Simulation summary

Within SevenNet-l3i5 (machine-learned potential), rhombohedral V$_3$CrN$_4$ (R-3m) is found to have a volume per atom of 8.9 Å3/atom. Within DFT-LDA, Co₃Ru₃MoTa (P4̄m2) (sheared by +1.5% between the [100] and [001] axes) is found to have a theoretical electronic band gap of 0.00 eV. Within DFT (PBEsol), orthorhombic Al$_2$TeSe (Ima2) is found to have a density of 4.463 g/cm^3, a ⟨d$_{NN}$⟩ of 2.647 Å, a lattice constant a of 6.257 Å, a b of 7.881 Å, a length of lattice vector c of 7.863 Å and an average distance from the Al site to its first coordination shell of 3.050 Å. hexagonal Sr$_2$LiZn$_2$Sb$_3$ (P6$_3$/mmc) (pressurized to 0.5 GPa) was studied in B3LYP (remark: doubtful), where its theoretical electronic band gap equals 0.24 eV. Within HISS, trigonal Sc$_3$Pd$_2$Cu (P-3m1) is found to have a volume per atom of 17.8 Å3/atom. A sheet of NbS2 (+2% uniaxial strain in its plane, at right angles to a shortest lattice vector) was studied in PET-OMat-S (machine-learned potential), where its strain energy equals 3.139 meV atom⁻¹ and its 2D uniaxial stress σ (positive in tension) equals 1.450 N/m. Within HSE06 hybrid DFT, Sc2NbVO8 (Amm2) is found to have a theoretical electronic band gap of 4.80 eV. Within DFT (PBEsol), fcc Cu is found to have an elastic constant C$_{44}$ of 92.31 GPa, a Poisson's ratio (Hill) of 0.341, an aggregate compressional wave velocity V$_P$ of 5.126 km s⁻¹, an aggregate shear-wave velocity V$_S$ of 2.516 km s⁻¹ and an elastic Debye temperature θ$_D$ of 374.5 K. Experiment gives it a C44 of 75.3 GPa (fcc, single crystal, 298 K), a Poisson's ratio of 0.35 (fcc), a longitudinal speed of sound of 4.86 km/s (298 K, isotropic average from elastic moduli), a transverse speed of sound of 2.326 km/s (fcc, resonant ultrasound spectroscopy) and a Debye temperature of 320 K (approximate, rounded value). trigonal Sn$_2$NbSe$_2$Te$_4$ (P3m1) was studied in r2SCAN+D3(BJ), where its theoretical electronic band gap equals 0.00 eV. tetragonal Ta$_2$TiNb$_{12}$ (I4/m) ([001] axis strained uniaxially by -2.25%) was studied in HSE06 hybrid DFT, where its theoretical electronic band gap equals 0.00 eV. monoclinic Sn$_2$Sb$_2$Te$_3$S$_2$ (Cm) was studied in DFT-LDA, where its volume per atom equals 29.2 Å3/atom. orthorhombic Fe$_{10}$AlGa$_5$ (Immm) was studied in PET-OMat-S (machine-learned potential), where its Voigt–Reuss–Hill shear modulus equals 53.69 GPa, its E$_{VRH}$ equals 139.8 GPa, its Poisson's ratio (Hill) equals 0.302, its aggregate compressional wave velocity V$_P$ equals 4.937 km s⁻¹, its aggregate shear-wave velocity V$_S$ equals 2.628 km s⁻¹ and its elastic Debye temperature θ$_D$ equals 377.0 K.